Calculated properties

Q: What does HSE06@PBE give for Sr3CaZn2N4 in Amm2, orthorhombic?
A: The calculated VBM–CBM gap is 1.77 eV.

Task: estimate the PBEsol result for a (111) film of Pt (about 9 Å thick, with Ru for the outermost Pt).
Answer: calculated VBM–CBM gap 0.00 eV

In the lab, GaSe (P-6m2) shows a band gap of 2.1 eV (layered bulk, photoluminescence).
Q: What does HSE06@PBE give for 2H ε-gallium selenide?
A: The calculated VBM–CBM gap is 1.52 eV.

Experiment gives bulk La2O3 (P-3m1) a band gap of 5.4 eV (single crystal, optical absorption edge).
Task: estimate the LDA result for a (0001)-oriented hexagonal lanthana surface in P-3m1, trigonal (d_slab = 18.5 Å).
Answer: calculated VBM–CBM gap 3.84 eV